Computed values

At the DFT (PBEsol) level, ordered PtPdGe0.5Si1.5 [Pm, monoclinic] (-3.6% axial strain in the [100] direction) shows a volume of 14.9 Å³ per atom.
According to PET-OMAD-S (machine-learned potential), Cu4In3GaO8 [P2/m] (+2% uniaxial strain along [100]) has a volume of 13.1 Å³ per atom.
According to DFT (PBE), Al4PAs3 [Amm2] (+2.25% biaxial strain in the (001) plane) has a volume of 23.4 Å³ per atom.
At the MACE-MPA-0 (machine-learned potential) level, KScNb2O6 [P4/mmm, tetragonal] shows a volume of 13.0 Å³ per atom.
At the PET-OMat-S (machine-learned potential) level, Bi2Se3 [R-3m] shows a volume of 28.1 Å³ per atom. Experiment gives Bi2Se3 (R-3m) a volume of 28.38 Å³/atom (diffraction).
At the DFT (PBE) level, AlBNP [P3m1, trigonal] ((0001) biaxial strain, ε = +1%) shows a volume of 11.8 Å³ per atom.
At the r2SCAN meta-GGA level, InTe [Fm-3m] (at 4 GPa) shows a volume of 27.9 Å³ per atom. When InTe (Fm-3m) at ambient pressure is measured, the volume is 29.22 Å³/atom (diffraction).
According to DFT (PBEsol), In2GaAlS6 [P-6m2] has a volume of 20.6 Å³ per atom.